Simulation summary

We ran LDA on the (110) surface of NaSi2N3 (Cmc21) (14.3 Å film) and found that its calculated direct band gap is 3.367 eV.

When the (10-10) surface of ZrTiN2 (R-3m) (4.5 Å film) is calculated with PBE, the average nearest-neighbor distance is 2.003 Å, the vertical distance between the film's topmost and bottommost nuclei is 3.420 Å and the shortest nearest-neighbor distance is 1.900 Å.

When a neutral missing Bi atom (VBi) (next to 3 Ga and 1 In) in InGa2SbBi2 (P3m1) (24-atom cell) is calculated with r2SCAN, the mean outward displacement of first-shell atoms from the defect site is -0.202 Å and the maximum displacement of a host atom from its unrelaxed position is 0.979 Å.

When Y substituting for Mg (YMg) (site 2 of 2) in Zn5Mg2O7 (R3m) (1 in 6) is calculated with PBEsol (remark: doubtful: it includes the strain energy of another functional's geometry), the energy of substitution is -0.53 eV.

When the (0001) surface of β-MoSi2 (P6222) (4.4 Å film) is calculated with rev-vdW-DF2 (remark: doubtful: it includes the strain energy of another functional's geometry), the surface energy per unit area is 2.34 J/m2.

We ran AM05 on Ge substituting for Si (GeSi) (site 2 of 2) in ZrHfCo4Si4 (P4/mmm) (25% Ge) and found that its average DOS within approximately ±0.4 eV of the Fermi level is 0.578 states/eV per atom.

When a neutral missing Ge atom (VGe) (next to 4 Ge) in PbSiGe2 (P3m1) (32-atom cell) is calculated with PBEsol, the mean outward displacement of first-shell atoms from the defect site is -0.357 Å and the maximum displacement of a host atom from its unrelaxed position is 0.441 Å.

When S substituting for Se (SSe) (site 1 of 4) in MoWSe2Te2 (P3m1) (1 in 12) is calculated with rVV10, the energy of substitution is -0.54 eV.

We ran LDA on W5Ge3 (P63/mcm) and found that its average DOS within approximately ±0.4 eV of the Fermi level is 0.701 states/eV per atom.

When Pt2GeSi (P21/m) is calculated with PET-OMat-S (machine-learned potential) (remark: without LO-TO splitting), the highest Γ-point phonon frequency is 375 cm^-1.

We ran LDA on the (001) surface of IrNbSi (Pnma) (10.9 Å film) (remark: doubtful: it includes the strain energy of another functional's geometry) and found that its surface energy per unit area is 3.39 J/m2.

When the (111) surface of NiCu3 (Pm-3m) (4.1 Å film) is calculated with WC (remark: doubtful: it includes the strain energy of another functional's geometry), the surface energy per unit area is 1.78 J/m2.

We ran PBEsol on the (001) surface of tantalum diarsenide (TaAs2) (C2/m) (6.7 Å film) and found that its calculated VBM–CBM gap is 0.00 eV.

When P substituting for B (PB) in rhodium monoboride (RhB) (P63/mmc) (1 in 16) is calculated with PBE (remark: doubtful: it includes the strain energy of another functional's geometry), the energy of substitution is 1.24 eV.

We ran PBEsol+D3 on the (11-20) surface of AlIn2P2As (P3m1) (8.3 Å film) and found that its conduction band minimum below the vacuum level is 3.89 eV.

We ran rSCAN on the (100) surface of GaB2N3 (Imm2) (6.8 Å film) and found that its IP is 6.00 eV.

We ran PBE on a neutral missing Te atom (VTe) (3-fold site) in Sb4S3Te3 (P-1) (30-atom cell, from the pure elements) (remark: doubtful: it includes the strain energy of another functional's geometry) and found that its energy of formation is 0.88 eV.

When indium nitride (InN) is calculated with r2SCAN, the polycrystalline shear modulus in the Voigt-Reuss-Hill approximation is 56.56 GPa, the E_VRH is 149.5 GPa, the C11 is 223.0 GPa, the C12 is 109.6 GPa, the C13 is 90.79 GPa and the C33 is 228.0 GPa. When it is measured, the C12 is 104 GPa (298 K). When InN (P63mc) is measured, the C11 is 225 GPa (film, grazing-incidence inelastic x-ray scattering), the C13 is 108 GPa (film, grazing-incidence inelastic x-ray scattering) and the C33 is 265 GPa (film, grazing-incidence inelastic x-ray scattering).

We ran PBEsol on the (110) surface of zinc telluride (ZnTe) (4.3 Å film) and found that its conduction band minimum below the vacuum level is 3.05 eV. In experiments on ZnTe (cubic, F-43m), the electron affinity is 3.5 eV.

When the (001) surface of Bi2Ni (C2/m) (16.4 Å film) is calculated with PBE, the surface energy per unit area is 0.25 J/m2.

We ran PET-OMat-S+D3(BJ) (machine-learned potential) on a neutral missing In atom (VIn) (site 1 of 2) in indium monosulfide (InS) (R3m) (28-atom cell, S-rich) and found that its energy of formation is 1.22 eV.

We ran MACE-MPA-0 (machine-learned potential) on a neutral Se vacancy (next to 3 Ge) in SnGeSe4 (P-3m1) (24-atom cell, from the pure elements) (remark: doubtful: it includes the strain energy of another functional's geometry) and found that its energy of formation is 0.38 eV.

We ran rev-vdW-DF2 on Hf substituting for Sc (HfSc) in Sc2Ge2Te5 (P-3m1) (1 in 8) and found that its cell parameter a is 4.151 Å, its c-axis length is 17.12 Å, its average distance from the dopant site to its 6 nearest neighbors is 2.926 Å and its per-atom volume change ΔV/V0 is -0.484 %.

We ran PBEsol on the (010) surface of MgSnO2 (P21/m) (7.0 Å film) and found that its surface energy per unit area is 0.79 J/m2.

We ran PBE on the (100) surface of CuZrSiAs (P4/nmm) (3.6 Å film) (remark: doubtful: it includes the strain energy of another functional's geometry) and found that its surface energy per unit area is 1.41 J/m2.

When the (11-20) surface of Al3B2P2As3 (R3m) (7.5 Å film) is calculated with PBE, the surface energy per unit area is 0.66 J/m2.

When a neutral missing Si atom (VSi) (14-fold site) in TaTiSi4 (F222) (36-atom cell) is calculated with r2SCAN, the average DOS within approximately ±0.4 eV of the Fermi level is 0.317 states/eV per atom.

When PbTi3 (P63/mmc) is calculated with PBEsol, the average DOS within approximately ±0.2 eV of the Fermi level is 1.170 states/eV per atom.

We ran r²SCAN+SOC on a 2D form of CuCa2O2Br2 and found that its work function φ is 5.43 eV.

When Ti2Zr4NbHfSi8 (Pm) is calculated with LDA (remark: doubtful: it includes the strain energy of another functional's geometry), the ΔEf is -0.89 eV per atom.

We ran PBEsol on Pb6S5Se (C2/m) and found that its polycrystalline shear modulus in the Voigt-Reuss-Hill approximation is 32.40 GPa, its E_VRH is 82.16 GPa, its Poisson's ratio (Voigt–Reuss–Hill average) is 0.268, its longitudinal sound velocity vl (polycrystalline) is 3.603 km/s, its polycrystalline transverse sound velocity is 2.029 km/s and its ΘD (elastic) is 226.7 K.

When Al2Ga3P2As3 (Imm2) is calculated with PBE, the calculated largest gap near EF is 1.230 eV and the calculated E_LUMO − E_HOMO is 1.230 eV.